First-principles data

[r²SCANh] tetragonal Cs₃IO₅ (P4/nmm, no. 129) (remark: without LO-TO splitting): highest phonon wavenumber at q = 0 (without LO–TO splitting) = 803 1/cm
[r²SCANh] chalcopyrite CuAlS2 (I-42d) (remark: without LO-TO splitting): highest phonon wavenumber at q = 0 (without LO–TO splitting) = 447 1/cm; vs experiment: highest zone-centre phonon = 446 cm⁻¹ (single crystal, 300 K, Raman scattering)
[r²SCAN] hexagonal lanthanum oxysulfide (remark: without LO-TO splitting): highest phonon wavenumber at q = 0 (without LO–TO splitting) = 409 1/cm
[HSE06] rutile titanium dioxide (P4₂/mnm, no. 136) (remark: without LO-TO splitting): highest phonon wavenumber at q = 0 (without LO–TO splitting) = 828 1/cm; vs experiment: highest zone-centre phonon = 826 cm⁻¹ (rutile, Raman)
[r²SCAN+U] monoclinic Mg₄VO₅ (C2/m, no. 12) (remark: without LO-TO splitting): highest phonon wavenumber at q = 0 (without LO–TO splitting) = 610 1/cm
[r²SCAN] tetragonal MgMnTe₂ (P-4m2, no. 115) (remark: without LO-TO splitting): highest phonon wavenumber at q = 0 (without LO–TO splitting) = 262 1/cm
[HSE06] LiSi2N3 (Cmc21) (remark: without LO-TO splitting): highest phonon wavenumber at q = 0 (without LO–TO splitting) = 1088 1/cm
[r²SCAN] tetragonal Hf₂ZrGeO₈ (I-42m, no. 121) (remark: without LO-TO splitting): highest phonon wavenumber at q = 0 (without LO–TO splitting) = 768 1/cm
[HSE06] rhombohedral tricalcium tungstate (R-3, no. 148) (remark: without LO-TO splitting): highest phonon wavenumber at q = 0 (without LO–TO splitting) = 828 1/cm; vs experiment: Ca3WO6 (P21/c): highest zone-centre phonon = 811 cm⁻¹ (powder, Raman)
[r²SCAN] RbCu3O2 (P-3m1) (remark: without LO-TO splitting): highest phonon wavenumber at q = 0 (without LO–TO splitting) = 631 1/cm
[r²SCAN] monoclinic calcium pyrotantalate (C2/m, no. 12) (remark: without LO-TO splitting): highest phonon wavenumber at q = 0 (without LO–TO splitting) = 905 1/cm
[r²SCAN] alpha-vanadium pentoxide (remark: without LO-TO splitting): highest phonon wavenumber at q = 0 (without LO–TO splitting) = 1054 1/cm; vs experiment: highest zone-centre phonon = 996 cm⁻¹ (layered V2O5 (PDF 41-1426), powder, operando Raman spectroscopy)
[r²SCANh] NaAgGa2O4 (P-3m1) (remark: without LO-TO splitting): highest phonon wavenumber at q = 0 (without LO–TO splitting) = 681 1/cm
[r²SCAN] hexagonal BaGeSi₃O₉ (P-6c2, no. 188) (remark: without LO-TO splitting): highest phonon wavenumber at q = 0 (without LO–TO splitting) = 1147 1/cm
[r²SCANh] orthorhombic Ge₂SiS₆ (Ibam, no. 72) (remark: without LO-TO splitting): highest phonon wavenumber at q = 0 (without LO–TO splitting) = 608 1/cm
[r²SCANh] tetragonal Zr₃GeO₈ (I-42m, no. 121) (remark: without LO-TO splitting): highest phonon wavenumber at q = 0 (without LO–TO splitting) = 780 1/cm
[r²SCAN+rVV10] trigonal AlSiTe₃ (P-31m, no. 162) (remark: without LO-TO splitting): highest phonon wavenumber at q = 0 (without LO–TO splitting) = 508 1/cm
[r²SCAN] monoclinic InAlTe₃ (Cc, no. 9) (remark: without LO-TO splitting): highest phonon wavenumber at q = 0 (without LO–TO splitting) = 345 1/cm
[r²SCAN] rhombohedral Sc₆IrO₁₂ (R-3, no. 148) (remark: without LO-TO splitting): highest phonon wavenumber at q = 0 (without LO–TO splitting) = 757 1/cm
[r²SCAN] monoclinic CsKTiO₃ (C2/c, no. 15) (remark: without LO-TO splitting): highest phonon wavenumber at q = 0 (without LO–TO splitting) = 784 1/cm
[r²SCANh] two-layer pseudowollastonite (calcium metasilicate) (remark: without LO-TO splitting): highest phonon wavenumber at q = 0 (without LO–TO splitting) = 1186 1/cm
[HSE06] double perovskite barium lutetium tantalate (remark: without LO-TO splitting): highest phonon wavenumber at q = 0 (without LO–TO splitting) = 836 1/cm
[r²SCAN+U] monoclinic LuMoO₄ (C2/c, no. 15) (remark: without LO-TO splitting): highest phonon wavenumber at q = 0 (without LO–TO splitting) = 808 1/cm
[r²SCAN+rVV10] orthorhombic Cs₂TeS₂ (Cmc2₁, no. 36) (remark: without LO-TO splitting): highest phonon wavenumber at q = 0 (without LO–TO splitting) = 344 1/cm
[r²SCAN] orthorhombic BaLaGa₃O₇ (Cmm2, no. 35) (remark: without LO-TO splitting): highest phonon wavenumber at q = 0 (without LO–TO splitting) = 812 1/cm
[r²SCAN+U] orthorhombic BaPr₃Ni₂O₈ (Amm2, no. 38) (remark: without LO-TO splitting): highest phonon wavenumber at q = 0 (without LO–TO splitting) = 667 1/cm
[r²SCANh] tetragonal RaSr₃Ti₄O₁₂ (I4mm, no. 107) (remark: without LO-TO splitting): highest phonon wavenumber at q = 0 (without LO–TO splitting) = 800 1/cm
[r²SCAN+rVV10] trigonal sodium hexahydroxyplatinate (P-3, no. 147) (remark: without LO-TO splitting): highest phonon wavenumber at q = 0 (without LO–TO splitting) = 3539 1/cm
[r²SCAN] AgNbO3 (Pm-3m) (remark: without LO-TO splitting): highest phonon wavenumber at q = 0 (without LO–TO splitting) = 500 1/cm
[r²SCAN+U] La3SmCr4O12 (Pm) (remark: without LO-TO splitting): highest phonon wavenumber at q = 0 (without LO–TO splitting) = 726 1/cm
[r²SCAN] Ba3V2O8 (R-3m) (remark: without LO-TO splitting): highest phonon wavenumber at q = 0 (without LO–TO splitting) = 872 1/cm
[r²SCAN+rVV10] wurtz-kesterite Ag₂ZnSiS₄ (remark: without LO-TO splitting): highest phonon wavenumber at q = 0 (without LO–TO splitting) = 521 1/cm